[optB88-vdW] SrIrBN(100) surface in P4/nmm, 13.1 Å thin film: theoretical E_gap = 0.00 eV
[r²SCAN+rVV10] CoSn2 in I4/mcm, point defect Ir_Co, 1 in every 8 substituted: energy of substitution = -0.82 eV
[r²SCAN+D3(BJ)-ATM] CaIrO4 in P21/c, (010) surface, 7.7 Å film: magnetization M = 0.17 μB/atom
[DFT-PBEsol] MgZrRhIn in F-43m, (110) surface, 7.0 Å film: E_vac − EF = 3.90 eV
[DFT (r2SCAN)] MnAl2Si in P6_3/mmc, point defect Sn_Al, 1 in every 16 substituted: lattice parameter a = 3.988 angstrom, c lattice constant = 7.997 angstrom, ⟨d⟩ from the doped site to its 11 NNs = 2.747 angstrom, atomic volume change ΔΩ/Ω0 = 1.571 %
[DFT-PBEsol] Zn2SnSe4 in I-42m, point defect In_Sn, 1 in every 5 substituted: energy of substitution = 0.35 eV
[hybrid DFT (HSE06)] RbNaMgO2, thin (001)-oriented layer, approximately 9 Å thick, indexed in the unit cell of the ordered structure: E_vac − E_CBM = 1.36 eV
[GAM] Ba5SSe4 in Immm, (100) surface, 6.9 Å film: theoretical E_gap = 0.97 eV
[DFT (r2SCAN)] BaCoO3 in Cmcm: atomic volume = 15.1 Å³ per atom [observed: BaCoO3 (P-6m2): volume 13.11 Å³/atom (diffraction)]
[GW (G0W0@HSE06)] MgScInS4 in Imma: theoretical widest DOS gap near the Fermi level EF = 2.089 eV, theoretical highest occupied to lowest unoccupied eigenvalue gap = 2.089 eV
[DFT-PBEsol] Mg8SiSn3 in Pm-3m (remark: without LO-TO splitting): ω_max(Γ) = 293 cm⁻¹
[hybrid DFT (HSE06)] Li2PtAl(110) surface in F-43m, 6.4 Å thin film: E_vac − EF = 3.77 eV
[WC] L12 TiRh3, point defect Ru_Ti, 1 in every 8 substituted: density of electronic states g(E) within roughly 0.4 eV on either side of the Fermi level = 0.844 states/eV per atom
[DFT-PBEsol] BaMg2AuAg in I4mm: density of electronic states g(E) within roughly 0.2 eV on either side of the Fermi level = 0.514 states/eV per atom, shear modulus (VRH average) = 16.99 GPa, Hill Young's modulus EH = 45.40 GPa, elastic stiffness coefficient c11 = 61.36 GPa, elastic stiffness coefficient c12 = 36.69 GPa, elastic stiffness coefficient c13 = 37.73 GPa
[DFT (r2SCAN)] RhAsTe in P2_13: shear modulus (VRH average) = 84.29 GPa, Hill Young's modulus EH = 207.6 GPa, elastic stiffness coefficient c11 = 275.2 GPa, elastic stiffness coefficient c12 = 55.51 GPa, elastic stiffness coefficient c44 = 70.53 GPa, ν_VRH = 0.231
[r²SCAN+SOC] Ag3In2Sn2(001) surface in C2/m, 9.6 Å thin film (remark: doubtful: it includes the strain energy of another functional's geometry): surface energy = 0.41 J/m^2
[DFT (LDA)] Pb2SnS3(100) surface in Immm, 8.3 Å thin film: surface energy = 0.50 J/m^2
[GAM] Mn2FeCo in Pmm2, point defect Re_Mn (next to 2 Co, 4 Fe and 6 Mn), 1 in every 16 substituted (remark: doubtful: it includes the strain energy of another functional's geometry): energy of substitution = -0.33 eV
[DD-RSH-CAM] In4GaAl2N7 in Cm: theoretical widest DOS gap near the Fermi level EF = 1.889 eV, theoretical highest occupied to lowest unoccupied eigenvalue gap = 1.889 eV
[hybrid DFT (HSE06)] D019 Fe3Ga(10-10) surface, 8.8 Å thin film: magnetization M = 2.06 μB/atom
[DFT (r2SCAN)] ZrNbSn2S8 in Pm, point defect Al_Sn (site 2 of 2), 1 in every 8 substituted (remark: doubtful: it includes the strain energy of another functional's geometry): energy of substitution = -1.57 eV
[hybrid DFT (HSE06)] ScS(11-20) surface in P6_3/mmc, 7.2 Å thin film: theoretical E_gap = 0.00 eV [observed: bulk ScS (Fm-3m): band gap 0 eV (a metal, no gap)]
[r²SCAN+rVV10] K2NiF6 in Fm-3m: formation energy from the elements = -2.53 eV/atom [observed: formation enthalpy -1963 kJ/mol (at 298 K, by solution calorimetry)]
[DFT-PBEsol] Ti8AlC4 in C2/m, point defect C_i (q = 0), 26-atom supercell (remark: doubtful: it relaxed to a cell whose proportions differ from the given one's by over 8%): density of electronic states g(E) within roughly 0.4 eV on either side of the Fermi level = 0.551 states/eV per atom